{"formula": "Tl₃Nb₂Se₄", "sg": "R3̄m", "xc": "r²SCAN+rVV10", "net magnetic moment μ [μ_B/atom]": 0.00}
{"formula": "Tl2TeCl6", "sg": "Fm-3m", "xc": "r²SCAN+rVV10", "mean atomic volume [Å^3/atom]": 27.8, "observed": "volume 28.68 Å³/atom (diffraction)"}
{"formula": "YRh₂", "sg": "P6₃/mmc", "case": "(202̄1) surface", "xc": "r2SCAN meta-GGA", "surface energy [J m⁻²]": 1.95}
{"formula": "Li₃AgZn₂In₂Al₂S₁₀", "sg": "P1", "xc": "r²SCAN+rVV10", "modulus of rigidity (G) [GPa]": 22, "Young's modulus [GPa]": 58}
{"formula": "Pb5Hf4ZrO15", "sg": "R3c", "case": "neutral O vacancy", "xc": "r2SCAN meta-GGA", "net moment change per monovacancy (ΔM_vac) [μB]": 0.00}
{"formula": "TaIr7", "sg": "P-6m2", "case": "(10-10) surface", "xc": "r2SCAN meta-GGA", "surface energy [J m⁻²]": 2.67}
{"formula": "RbTh₂P₃", "sg": "P3̄m1", "xc": "r²SCAN+rVV10", "mean atomic volume [Å^3/atom]": 29.5}
{"formula": "Ca₃Ga₂Ge₃O₁₂ (calcium gallium germanium garnet)", "sg": "Ia3̄d", "case": "ion: H, by: interstitial, directions: 3", "xc": "a learned potential (on structures that it relaxed and DFT didn't)", "3D migration barrier of interstitial H (machine-learning potential) [eV]": 0.56}
{"formula": "MoOsBe", "sg": "Ima2", "xc": "r2SCAN meta-GGA", "mean atomic volume [Å^3/atom]": 12.2}
{"formula": "Ga₁₂O₁₇", "sg": "C2/m", "xc": "r2SCAN meta-GGA", "mean atomic volume [Å^3/atom]": 10.8}
{"formula": "Sc₂TiO₅", "sg": "P1", "xc": "r2SCAN meta-GGA", "volumetric mass density [g/cm³]": 3.62, "E_hull (compound itself excluded from the hull) [meV/atom]": -12, "cohesive energy per atom [eV per atom]": 7.03}
{"formula": "Cs₂₇Ga₁₁Te₁₀", "sg": "P3", "xc": "r2SCAN meta-GGA", "mean atomic volume [Å^3/atom]": 50.2}
{"formula": "Ti₂TaMoC₄", "sg": "I4̄m2", "case": "(100) surface", "xc": "r2SCAN meta-GGA", "workfunction [eV]": 3.78}
{"formula": "Pt₂Ga₃", "sg": "P3̄m1", "case": "(011̄1) surface", "xc": "r2SCAN meta-GGA", "workfunction [eV]": 4.47}
{"formula": "Ru₁₁BrClO₄₇", "sg": "P1", "xc": "optB86b-vdW", "net magnetic moment μ [μ_B/atom]": 0.00}
{"formula": "Ta2SbSe2", "sg": "P21/m", "xc": "r²SCAN+D3", "volumetric mass density [g/cm³]": 10.10, "E_hull (compound itself excluded from the hull) [meV/atom]": 14, "density of states at the Fermi energy [per eV per atom]": 0.30}